First-principles data

cubic SrCl2 | HSE06+D3 | low-frequency dielectric constant 7.0 [expt.: static permittivity = 9.2 (fluorite, 298 K)]
Ca4GdO(BO3)3 [Cm, no. 8] | PBE0 | low-frequency dielectric constant 10.5 [expt.: static permittivity = 9.4 (along a, capacitance at 100 kHz)]
monazite-(Nd) (NdPO4) | revPBE | low-frequency dielectric constant 13.0 [expt.: static permittivity = 10.3 (ceramic, microwave frequency)]
CaV2O6 [C2/m, no. 12] | r2SCAN+D4 | low-frequency dielectric constant 11.2 [expt.: static permittivity = 10.2 (powder, microwave dielectric measurement)]
triclinic TlSbS2 | r²SCAN | low-frequency dielectric constant 57.0 [expt.: static permittivity = 11.891 (300 K)]
Cs2W3O9(TeO3) [P6_3, no. 173] | LDA | low-frequency dielectric constant 25.0
c-BN | r²SCAN | low-frequency dielectric constant 6.9 [expt.: static permittivity = 7 (cubic)]
CTGS (Ca3Ga3TaSi2O14) | r2SCAN+D4 | low-frequency dielectric constant 24.3 [expt.: static permittivity = 17.5 (in the basal plane, impedance)]